Computed values

GaTaTe4 in Cmc21, orthorhombic | HSE06+D3 | volume: 25.6 Å³ per atom
Cs2PdSb2 in Cmcm | r2SCAN+rVV10 | volume: 38.4 Å³ per atom
LaTcRh2Si2 in Cmmm, orthorhombic | DFT-r2SCAN | volume: 16.8 Å³ per atom
LiCoBeAl in P4mm, tetragonal | DFT-r2SCAN | volume: 11.8 Å³ per atom
RbPdP in P4/nmm, tetragonal | vdW-DF3-opt2 | volume: 30.1 Å³ per atom
ZrVP in Pnma | DFT-r2SCAN | volume: 15.3 Å³ per atom [experiment: volume 15.39 Å³/atom (diffraction)]
LiBaBi in Pnma, orthorhombic | HSE06+D3 | volume: 29.7 Å³ per atom
hexagonal germanium dioxide | DFT-r2SCAN | volume: 13.6 Å³ per atom [experiment: volume 13.54 Å³/atom (298 K, diffraction)]
BaAu4Cd2 in I4/mmm, tetragonal | DFT-r2SCAN | volume: 22.0 Å³ per atom
Pb2(BO3)F in Cm | DFT-HSE06 | volume: 18.0 Å³ per atom [experiment: Pb2(BO3)F (P63/m): volume 15.75 Å³/atom (296 K, diffraction)]
ilmenite sodium bismuthate | DFT-r2SCAN | volume: 14.3 Å³ per atom [experiment: volume 14.31 Å³/atom (diffraction)]
CaZnGe in P63/mmc, hexagonal | DFT-r2SCAN | volume: 21.6 Å³ per atom
CaY2Te7 in Cmmm, orthorhombic | r2SCAN+rVV10 | volume: 31.1 Å³ per atom
Cu2ZrBr6 in R-3 | r2SCAN+D4 | volume: 27.3 Å³ per atom
aluminum telluride in Imm2, orthorhombic | DFT-r2SCAN | volume: 32.8 Å³ per atom
BaCuTe2 in P4/nmm | r2SCAN+rVV10 | volume: 30.4 Å³ per atom